Simulation summary

At the mBEEF level, trigonal ZnLaPt2Al2 [P-3m1, #164] shows an atomic volume of 18.7 Å³/atom.
According to GGA-PBEsol, monoclinic KAgZn3S2O2 [Cm, #8] has an atomic volume of 16.5 Å³/atom.
According to r²SCAN, B11 TiAg [P4/nmm] (+0.8% uniaxial strain along [110]) has an atomic volume of 17.2 Å³/atom. In experiments on unstrained TiAg (P4/mmm), the volume is 17.17 Å³/atom (diffraction).
At the PET-OMat-S (machine-learned potential) level, Cs2GaCl5 [I4mm] shows an atomic volume of 36.8 Å³/atom.
At the MS-B86bl level, NbNiIrPt [Pmmm] shows an atomic volume of 14.1 Å³/atom.
At the r²SCAN level, Cu2CdO4 [I41/amd] shows an atomic volume of 12.2 Å³/atom.
According to r²SCAN+SOC, rhombohedral V3Mo2 [R-3m, #166] (-2.25% strain applied along the [0001] axis) has an atomic volume of 14.1 Å³/atom.
At the LDA level, trigonal BaMg2P2 [P-3m1, #164] shows an atomic volume of 24.2 Å³/atom.